DFT results

Compound, Space group, System, Method, Atomic volume [Å3/atom], experiment
SrNiF6, R-3m, -1.5% biaxial strain in the (11-20) plane, r²SCAN, 11.9, unstrained SrNiF6 (R-3m): volume 12.02 Å³/atom (diffraction)